Simulation summary

Calculations on ScAgGa in P31m with r²SCAN yield an a of 7.441 Å and a cell parameter along the c axis of 3.439 Å.
With r²SCAN, we obtain for cubic Cd$_3$BeTe$_4$ in P$\bar{4}$3m, #215 a longitudinal sound speed in the polycrystalline material of 3.501 km s⁻¹, a transverse elastic wave velocity in the polycrystal of 1.794 km s⁻¹ and a Θ$_D$ (elastic) of 189.1 K.
Calculations on rhombohedral Co$_2$Fe$_2$Mn$_3$ in R3m, #160 with r²SCAN yield a calculated band gap of 0.0 eV.
With SevenNet-l3i5 (machine-learned potential), we obtain for Si substituting for As in MgZnSn2As4 in I-4 (1 in 16) a ΔE$_{sub}$ of 1.2 eV.
Calculations on the (100) face of tetragonal indium phosphate (InPO$_4$) in I$\bar{4}$, #82 (5.2 Å thick film) with PBEsol yield a valence band maximum below the vacuum level of 8.1 eV.
Calculations on the (110) face of orthorhombic Pt$_2$MoSi$_2$Ge in Pmc2$_1$, #26 (9.8 Å thick film) with r²SCAN yield a near-Fermi-level density of states (DOS, window half-width ≈ 0.2 eV) of 0.367 states/eV per atom.
Calculations on neutral interstitial oxygen in monoclinic AuNaSe$_2$ in P2$_1$/c, #14 (32 atoms per supercell, pure elements as reference) with PBEsol yield an E$_f$ of -0.9 eV.
With r²SCAN, we obtain for the (001) face of tetragonal Pt$_4$CaGe$_2$ in P4$_2$/mnm, #136 (3.9 Å thick film) a surface energy per unit area of 1.3 J/m2.
With HSE06, we obtain for the (001) surface of Sr2SnS3 in C2/c (11.9 Å film) an average nearest-neighbour interatomic distance of 2.728 Å, a film thickness (nucleus to nucleus) of 10.50 Å and a min. internuclear distance of 2.566 Å.
Calculations on a neutral bromine interstitial in orthorhombic ReCl$_2$Br$_2$ in Immm, #71 (simulation box of 30 atoms) with r²SCAN+rVV10 yield a total spin moment per cell of 1 Bohr magnetons and a maximum atom-resolved spin moment of 1.180 Bohr magnetons.
Calculations on Hf2Pt2AlBi in I-42d, #122 with PET-MAD-S 1.6 (machine-learned potential) yield an E$_{form}$ of -0.9 eV per atom.
With r²SCAN, we obtain for orthorhombic CuPd$_2$Hf in Pmmn, #59 a near-Fermi-level density of states (DOS, window half-width ≈ 0.4 eV) of 0.389 states/eV per atom.
With r²SCAN, we obtain for monoclinic BiSc$_5$Te$_4$ in C2/m, #12 a near-Fermi-level density of states (DOS, window half-width ≈ 0.4 eV) of 0.724 states/eV per atom.
With HSE06, we obtain for trigonal ZnCd$_5$S$_2$Se$_4$ in P31m, #157 a calculated band gap of 1.9 eV.
With PBEsol, we obtain for a zirconium atom occupying a molybdenum lattice site in orthorhombic molybdenum diphosphide (MoP$_2$) in Cmc2$_1$, #36 (substituted fraction x = 1/12) a ΔE$_{sub}$ of -0.2 eV.
With r²SCANh, we obtain for orthorhombic InScSe$_3$ in Cmc2$_1$, #36 a calculated band gap of 1.5 eV.
Calculations on the (100) face of tetragonal GaZn$_3$Ca in I4mm, #107 (8.3 Å thick film) with WC (remark: doubtful: it includes the strain energy of another functional's geometry) yield a surface energy per unit area of 1.0 J/m2.
Calculations on brannerite-type thorium titanate with SG4 yield a volume of 13 Å3/atom. As measured, ThTi2O6 (C2/m) has a volume of 12.86 Å³/atom (diffraction).
With LDA, we obtain for the (10$\bar{1}$0) face of rhombohedral Sn$_3$CdSe$_4$ in R$\bar{3}$m, #166 (6.0 Å thick film) a valence band maximum below the vacuum level of 4.9 eV.
Calculations on the (110) surface of Y4Au3Zn in P4/mmm (7.5 Å film) with HSE12s (remark: doubtful: it includes the strain energy of another functional's geometry) yield a surface energy per unit area of 1.1 J/m2.
With PBEsol, we obtain for a neutral selenium interstitial in monoclinic Sc$_6$BSe$_5$ in C2/m, #12 (simulation box of 36 atoms) a near-Fermi-level density of states (DOS, window half-width ≈ 0.4 eV) of 0.398 states/eV per atom.
Calculations on cubic TiInAg$_3$Se$_4$ in P$\bar{4}$3m, #215 with MACE-MPA-0 (machine-learned potential) yield a volume of 29 Å3/atom.
Calculations on monoclinic Zn$_2$AuPd$_8$ in C2/m, #12 with SevenNet-l3i5 (machine-learned potential) yield a polycrystalline shear modulus in the Voigt-Reuss-Hill approximation of 37.46 GPa, a VRH Young's modulus of 103.9 GPa, a Poisson's ratio from the Hill-averaged bulk and shear moduli of 0.386, a longitudinal sound speed in the polycrystalline material of 4.183 km s⁻¹, a transverse elastic wave velocity in the polycrystal of 1.802 km s⁻¹ and a Θ$_D$ (elastic) of 243.5 K.
With r²SCAN, we obtain for Mn substituting for Cd (site 1 of 3) in Mg2Cd3Te5 in Cm (1 in 9) a calculated maximum gap around the Fermi energy of 1.772 eV and a calculated HOMO-LUMO gap of 1.772 eV. Experiment gives Cd0.6Mg0.4Te (alloy, F-43m) a band gap of 2.35 eV (film, 5 K).